Q: What does r2SCAN give for the (010) surface of uranium monosilicide (USi) in Pnma, No. 62 (7.0 Å film) (remark: doubtful: it includes the strain energy of another functional's geometry)?
A: The surface energy is 1.13 J/m^2.

Q: What does SCAN+rVV10 give for a sheet of orthorhombic CuGeO3 in Pmma (2 layers) (remark: not the ground state)?
A: The calculated band gap is 1.28 eV.
As measured, bulk CuGeO3 (Pmma) has an optical gap of 3.5 eV (roughly, at an unstated temperature, from the absorption edge).

Q: What does MACE-MPA-0 (machine-learned potential) give for V$_{9}$W(010) surface in P2$_{1}$/m, No. 11 (4.2 Å film)?
A: The surface energy is 2.39 J/m^2.

Q: What does r2SCAN give for MgAu$_{2}$AgAl$_{2}$(11-20) surface in P-3m1, No. 164 (9.0 Å film)?
A: The mean nearest-neighbour (NN) spacing is 2.686 Å, the geometric slab thickness excluding atomic radii is 6.893 Å and the shortest interatomic distance is 2.579 Å.

Task: estimate the LDA result for the (001) surface of Li2O in P42/mnm (4.6 Å film).
Answer: calculated band gap 2.61 eV
In the lab, bulk Li2O (Fm-3m) shows an optical gap of 6.6 eV (optical absorption).

Task: estimate the PBEsol result for Li6Be3SiGe2 in Imm2.
Answer: heat of formation -0.21 eV atom⁻¹

Q: What does SevenNet-l3i5 (machine-learned potential) give for MgV2O6 in C2/c?
A: The volume per atom is 14.4 Å³ per atom.
Experimentally, MgV2O6 (C2/m) has a volume of 11.28 Å³/atom (diffraction).

Q: What does HSE06 give for Cu$_{3}$SnSb in P2$_{1}$/m, No. 11?
A: The average DOS within approximately ±0.4 eV of the Fermi level is 0.306 states/eV per atom.

Q: What does HSE06 give for the point defect Zn$_\text{Al}$ (site 2 of 2) in ordered Ga$_{0.625}$Al$_{0.375}$Sb in Pm, No. 6 (1 in 6)?
A: The calculated largest E$_{g}$ near the Fermi energy is 0.822 eV and the calculated HOMO-LUMO gap is 0.000 eV.

Q: What does r2SCAN+rVV10 give for Mn substituting for Ni (site 2 of 3) in Hf2PdNi3Al2 in P-4m2 (1 in 12)?
A: The ΔE$_{sub}$ is 0.90 eV.

Task: estimate the r2SCAN result for the (10-10) surface of Zr2RuGa3 in P63/mmc (4.5 Å film).
Answer: surface energy 1.63 J/m^2

Q: What does PBEsol give for the (100) surface of CePd2Si2 in I4/mmm (4.1 Å film)?
A: The mean nearest-neighbour (NN) spacing is 2.491 Å, the geometric slab thickness excluding atomic radii is 2.285 Å and the shortest interatomic distance is 2.391 Å.

Task: estimate the r2SCAN result for In substituting for Co in CsCl-type CoSi in Pm-3m (1 in 16).
Answer: average DOS within approximately ±0.4 eV of the Fermi level 0.508 states/eV per atom, spin polarization near the Fermi level -49.77 %, M$_{tot}$ per cell 10.94 Bohr magnetons and maximum atom-resolved spin moment 0.915 Bohr magnetons

Q: What does LDA give for the point defect Ga$_\text{Ta}$ in ditantalum silicide (Ta$_{2}$Si) in I4/mcm, No. 140 (1 in 16)?
A: The average DOS within approximately ±0.4 eV of the Fermi level is 0.571 states/eV per atom.

Task: estimate the PBE0 result for the point defect Hf$_\text{Zn}$ (site 2 of 2) in 4H-zinc sulfide (1 in 16) (remark: doubtful: the moment doesn't fit the electron count, so bands are partly filled on this k-mesh).
Answer: calculated largest E$_{g}$ near the Fermi energy 2.701 eV, calculated HOMO-LUMO gap 0.000 eV, M$_{tot}$ per cell 1.5 Bohr magnetons and maximum atom-resolved spin moment 0.782 Bohr magnetons
As measured, undoped ZnS (4H, P63mc) has a band gap of 3.85 eV.

Task: estimate the r2SCAN result for YAl(001) surface in Cmcm, No. 63 (8.8 Å film).
Answer: vacuum work function 3.49 eV

Task: estimate the HSE06 result for SrCa$_{2}$Te$_{3}$(10-10) surface in P-3m1, No. 164 (11.8 Å film).
Answer: calculated minimum direct band gap 1.261 eV

Task: estimate the HSE06 result for the (110) surface of W3MoCr2 in P4/mmm (8.6 Å film) (remark: doubtful: it includes the strain energy of another functional's geometry).
Answer: surface energy 3.67 J/m^2

Task: estimate the r2SCAN-L result for Nb$_{2}$Te in C2/m, No. 12.
Answer: average DOS within approximately ±0.4 eV of the Fermi level 0.626 states/eV per atom

Q: What does r2SCAN+D3(BJ)-ATM give for Sn substituting for Sb (site 2 of 5) in In4Ga4As3Sb5 in Pmm2 (1 in 10) (remark: doubtful)?
A: The M$_{tot}$ per cell is 0.111 Bohr magnetons and the maximum atom-resolved spin moment is 0.012 Bohr magnetons.

Q: What does HSE06 give for Cr$_{8}$Rh in I4/mmm, No. 139 (remark: doubtful: it includes the strain energy of another functional's geometry)?
A: The heat of formation is 0.98 eV atom⁻¹.

Q: What does r2SCAN give for HfZr$_{2}$TiN$_{4}$(010) surface in C2/m, No. 12 (7.9 Å film)?
A: The surface energy is 2.81 J/m^2.

Task: estimate the PBEsol result for a (110) slab of Mg$_{3}$RhCu$_{2}$ (about 9 Å thick, with Zn for the outermost Mg) (remark: doubtful).
Answer: average DOS within approximately ±0.2 eV of the Fermi level 0.527 states/eV per atom

Task: estimate the HSE06 result for Sr$_{2}$Mo$_{3}$WS$_{12}$ in C2, No. 5 (remark: doubtful: it includes the strain energy of another functional's geometry).
Answer: SrW$_{2}$S$_{6}$–SrMo$_{2}$S$_{6}$ mixing energy (C2/m endmembers as reference) -1.195 meV atom⁻¹

Task: estimate the SCAN+rVV10 result for the point defect Bi$_\text{As}$ in tantalum arsenide (TaAs) in I4$_{1}$md, No. 109 (1 in 18).
Answer: calculated HOMO-LUMO gap 0.000 eV

Task: estimate the HSE06 result for NiSi in C2/m.
Answer: calculated band gap 0.00 eV
When NiSi (Pnma) is measured, the band gap is 0 eV (metallic, no gap).

Task: estimate the LDA result for MnPtFe$_{10}$ in P1, No. 1 (remark: doubtful: it includes the strain energy of another functional's geometry).
Answer: heat of formation -0.12 eV atom⁻¹

Task: estimate the r2SCAN result for Ge substituting for As in CaRu2As2 in I4/mmm (1 in 10).
Answer: average DOS within approximately ±0.4 eV of the Fermi level 0.337 states/eV per atom

Q: What does optB88-vdW give for LaHCl$_{2}$ in R3m, No. 160 (remark: doubtful)?
A: The harmonic mean of the directional hole effective masses is 3.464 m_e.

Task: estimate the HSE06 result for Ta substituting for Zr (next to 3 S and 3 Se) in a sheet of Zr2TiS3Se3 (1 in 6) (remark: doubtful: it includes the strain energy of another functional's geometry).
Answer: ΔE$_{sub}$ 2.11 eV

Q: What does MACE-MPA-0 (machine-learned potential) give for NiCuTe(110) surface in F-43m, No. 216 (10.2 Å film)?
A: The surface energy is 0.58 J/m^2.

Q: What does MACE-MPA-0 (machine-learned potential) give for a neutral Ti vacancy in TiTa3Nb2C3 in P3m1 (36-atom cell, from the pure elements)?
A: The ΔE$_{f}$ is 4.60 eV.